Calculated properties

## Mg4SnSe2Te3 (space group #160)
DFT-PBEsol results
volume: 24.7 Å^3/atom

## BaAl2Se4 (space group Cccm)
DFT-PBEsol results
volume: 28.0 Å^3/atom

## ZrSi2C3 (space group #44)
r²SCAN-L results
volume: 12.1 Å^3/atom

## WRu2VC4 (space group #25)
SevenNet-l3i5 (machine-learned potential) results
volume: 9.9 Å^3/atom

## CaNiF6 (space group #148), +4.5% uniaxial deformation along [1-100]
DFT-PBEsol results
volume: 13.4 Å^3/atom

## Zr2Nb2CN (space group P3m1)
optB86b-vdW results
volume: 15.1 Å^3/atom

## TaCr2 (space group Fd-3m), +1.5% biaxial strain in the (111) plane
DFT-r2SCAN results
volume: 13.9 Å^3/atom
experiment: unstrained TaCr2 (P63/mmc): volume = 14.11 Å³/atom (diffraction)

## SrRhGa6 (space group #123)
MS-PBEl results
volume: 19.5 Å^3/atom

## CsAcTe2 (space group P63/mmc)
DFT-r2SCAN results
volume: 46.6 Å^3/atom

## Ca2ScAg3 (space group #123)
WC results
volume: 22.4 Å^3/atom

## Nb5Fe (space group #123), under biaxial strain of +0.8% in the (001) plane
MEAM (force field) results
volume: 16.9 Å^3/atom

## Ba2SnF6 (space group #71)
DFT-PBEsol results
volume: 18.2 Å^3/atom

## CuNiCo4 (space group #216)
MACE-MPA-0 (machine-learned potential) results
volume: 11.8 Å^3/atom

## In4GaAs3Sb2 (space group R3m), at 3 GPa
HSE12s results
volume: 28.4 Å^3/atom

## B1 GaN
DFT (LDA) results
volume: 9.3 Å^3/atom
experiment: GaN (P63mc): volume = 11.52 Å³/atom (diffraction)

## CrB-type YGe, under biaxial strain of -0.8% in the (001) plane
rSCAN results
volume: 22.4 Å^3/atom

## YPt2Al (space group R-3m)
SCAN results
volume: 18.7 Å^3/atom

## Tl2SBr5Cl (space group #107)
optPBE-vdW results
volume: 30.7 Å^3/atom

## w-BN (space group P63mc)
DFT-r2SCAN results
volume: 5.9 Å^3/atom
experiment: BN (F-43m): volume = 5.91 Å³/atom (diffraction)

## VCoGa2 (space group #123)
PET-OMat-S (machine-learned potential) results
volume: 13.1 Å^3/atom

## ordered Sc0.5Al0.5N (space group #123), at 3 GPa
sX-LDA results
volume: 9.6 Å^3/atom

## W2NbMo (space group #2)
DFT-r2SCAN results
volume: 16.3 Å^3/atom

## ZrNi4Ag (space group F-43m), +1.2% biaxial strain in the (001) plane
DFT-r2SCAN results
volume: 13.1 Å^3/atom

## K4Li4SeSTe2 (space group I4mm)
HSEsol+SOC results
volume: 25.7 Å^3/atom